Computed values

Within r²SCAN, Ni2PdPt2Mn3 [No. 47] is found to have a magnetization M of 1.71 Bohr magnetons per atom. CrRuSb2 [No. 26] (90° spin spiral) was studied in PBEsol, where its magnetization M equals 0.00 Bohr magnetons per atom. Within r²SCAN, Ni3PtFe3Mn [No. 8] (strained +3.6% in shear between [010] and [001]) (remark: not the ground state) is found to have a magnetization M of 1.91 Bohr magnetons per atom. TiMnCo6 [P4/mmm] (+1.5% biaxial strain in the (001) plane) was studied in r²SCAN (remark: doubtful), where its magnetization M equals 1.48 Bohr magnetons per atom. Within PBEsol, FeLa2LiO6 [No. 148] (ε_[0001] = -0.75%, uniaxial) (remark: not the ground state) is found to have a magnetization M of 0.30 Bohr magnetons per atom. Within r²SCAN, Mn5Co6Si [Immm] (+4.5% biaxial strain in the (001) plane, other dimensions held) is found to have a magnetization M of 1.76 Bohr magnetons per atom. Within r²SCAN, Ni7Pb [P-6m2] is found to have a magnetization M of 0.47 Bohr magnetons per atom. Ni2USi2 [No. 129] was studied in PBEsol+SOC (remark: not the ground state; doubtful), where its magnetization M equals 0.23 Bohr magnetons per atom. W3ReS7Te [No. 156] was studied in vdW-DF2, where its magnetization M equals 0.00 Bohr magnetons per atom. Within PBEsol, FePt6Ni [P4/mmm] (+2% biaxial strain in the (001) plane) is found to have a magnetization M of 0.60 Bohr magnetons per atom. WVS3Se [No. 160] (in the NbWS3Se lattice) was studied in rev-vdW-DF2, where its magnetization M equals 0.13 Bohr magnetons per atom. NpAsTe [No. 129] (ε_[001] = +1%, uniaxial) was studied in LDA, where its magnetization M equals 1.18 Bohr magnetons per atom. CrHf3N4 [No. 166] was studied in PBEsol+SOC, where its magnetization M equals 0.23 Bohr magnetons per atom. Al2NiMn [No. 123] was studied in PBEsol+SOC, where its magnetization M equals 0.55 Bohr magnetons per atom. Experimentally, Ni0.5Mn0.5Al (alloy, Pm-3m) has a saturation moment per atom of 0.385 μB (4 K, vibrating sample magnetometry). Ni2Ba3O5 [No. 71] was studied in PBEsol, where its magnetization M equals 0.07 Bohr magnetons per atom. IrCo5Ti6 [No. 71] was studied in PBEsol, where its magnetization M equals 0.40 Bohr magnetons per atom.